Computed values

hafnium silicon telluride, substitutional bromine impurity at the tellurium site in a sheet, under +0.5% of biaxial strain in its plane, 1 in 8 by rev-vdW-DF2 (remark: doubtful) → work function φ 4.63 eV
VMoS2Te2 (space group P-6m2), As substituting for S, 25% As by LDA (remark: doubtful) → D(E) averaged from about 0.4 eV below to about 0.4 eV above EF 0.654 states/eV per atom, spin polarisation of the electronic states near the Fermi level -1.23 %
SbGa2AlP4 (space group C2) by r2SCAN → atomic volume 21.4 Å³/atom
Re2RuPtSi2 (space group Pmn21, no. 31), (100) surface plane, 3.9 Å film by PBEsol → E_surf 2.42 J/m2
cubic CoZrF6 (space group Fm-3m), Sc substituting for Zr, 1 in 4 by r2SCAN → unit-cell edge length a 7.996 angstrom, average nearest-neighbor distance at the 6-coordinate dopant site 2.027 angstrom, atomic volume change ΔΩ/Ω0 -2.003 %
Cu2S (space group P43212), (001) surface, 13.0 Å film by PBEsol → E_surf 0.62 J/m2
CsKSnCl6 (space group F-43m) by PBE → E_form -1.54 eV per atom
W3MoSi8 (space group Pmmm, no. 47) by PBE → unit-cell edge length a 3.229 angstrom, b lattice parameter 6.451 angstrom, c-axis lattice parameter 7.868 angstrom
ScBi2FeO6 (space group R3, no. 146), substitutional manganese impurity at the iron site, 1 in 4 by PBE → cell spin magnetic moment 19 μB, largest on-site spin moment 3.954 μB
MgSiN2, (110) film, about 10 Å thick (on the ordered crystal's own axes), with Ge for the outermost Mg by LDA → ionisation energy 5.67 eV
LiInSnO4 (space group Pmc21, no. 26), neutral indium vacancy, 28-atom cell, from the pure elements by PBE → defect formation energy 8.37 eV
ZrTiSi2 (space group P21/m), (010) surface, 7.4 Å film by PBE → mean nearest-neighbor separation 2.512 angstrom, distance between the top and bottom atomic planes of the slab 5.757 angstrom, closest atom–atom distance 2.387 angstrom
PZT 50/50 (space group P4mm, no. 99), substitutional antimony impurity at the lead site (site 2 of 2), 1 in 6 by PBEsol → substitutional energy 1.36 eV
Na2LiBi3S6 (space group C2/m) by optB88-vdW (remark: doubtful: the cell and its end members may not have kept one structure) → energy of mixing ΔE_mix (reference states: NaBiS2 and LiBiS2, both in space group R-3m) 6.076 meV/atom
delta′-dititanium nitride, (001) surface plane, 8.9 Å film by PBE → mean nearest-neighbor separation 2.062 angstrom, distance between the top and bottom atomic planes of the slab 6.898 angstrom, closest atom–atom distance 2.033 angstrom
NiAs-type PtBi (space group P63/mmc), (10-10) surface, 3.8 Å film by PBEsol → D(E) averaged from about 0.2 eV below to about 0.2 eV above EF 0.874 states/eV per atom
SnSi5 (space group Imm2, no. 44), (010) surface plane, 17.8 Å film, hydrogen-capped by PBEsol → ionisation energy 4.26 eV
TiMoN (space group P31m, no. 157) by PBE → unit-cell edge length a 5.140 angstrom, c-axis lattice parameter 4.787 angstrom
MnFe3 (space group P4/mmm) by r2SCAN → D(E) averaged from about 0.4 eV below to about 0.4 eV above EF 0.617 states/eV per atom, spin polarisation of the electronic states near the Fermi level 24.62 %, largest on-site spin moment 2.632 μB
Mg6ZnO7 (space group C2/m, no. 12), neutral zinc-on-magnesium antisite (site 2 of 3), 42-atom cell, from the pure elements by PET-OMat-S (machine-learned potential) → defect formation energy 2.78 eV
hafnium oxide (space group P42/nmc, no. 137), (100) surface plane, 10.8 Å film by PBE → EA 2.01 eV; vs expt.: HfO2 (phase not stated): electron affinity 2.5 eV
NbSSe, substitutional phosphorus impurity at the selenium site in a sheet, 8.33% P by PBEsol → D(E) averaged from about 0.4 eV below to about 0.4 eV above EF 0.674 states/eV per atom
InGaO3 (space group R3c), (11-20) surface, 10.5 Å film by PBE (remark: doubtful: it includes the strain energy of another functional's geometry) → E_surf 1.00 J/m2
Ba2ZnO3 (space group C2/c, no. 15), neutral oxygen vacancy (site 3 of 4), 24-atom cell by HSE06@PBE → calculated largest Eg near the Fermi energy 2.391 eV, calculated gap between the highest occupied and lowest unoccupied levels 2.391 eV
rock salt lead selenide, (110) surface plane, 13.2 Å film by HSE06 → calculated energy gap 1.48 eV; vs expt.: bulk PbSe (Fm-3m): band gap 0.27 eV (approximate)
ZrTi2PdSi4 (space group Pm, no. 6), substitutional gold impurity at the palladium site, 1 in 4 by PBE → unit-cell edge length a 5.129 angstrom, b lattice parameter 3.735 angstrom, c-axis lattice parameter 6.643 angstrom, atomic volume change ΔΩ/Ω0 0.877 %
PbSi3Sn4 (space group Cm, no. 8) by PET-OMat-S (machine-learned potential) → E_form 0.21 eV per atom
PdAu (space group R-3m, no. 166), under +0.8% of biaxial strain in the (0001) plane ({111} on the underlying cubic axes) by vdW-DF-C09 (remark: doubtful) → D(E) averaged from about 0.4 eV below to about 0.4 eV above EF 0.638 states/eV per atom
YInAl6O12 (space group P1, no. 1) by PBE → atomic volume 11.1 Å³/atom
silver chromium disulfide (space group R3m, no. 160), (11-20) surface plane, 5.2 Å film by SevenNet-l3i5 (machine-learned potential) → E_surf 0.50 J/m2
niobium diselenide (space group P63/mmc, no. 194), sheet, 2 layers by optB88-vdW → work function φ 5.72 eV; vs expt.: NbSe2 (P63/mmc): work function 5.9 eV
Ba4Zr3PbO12 (space group Im-3m, no. 229) by LDA → E_form -3.29 eV per atom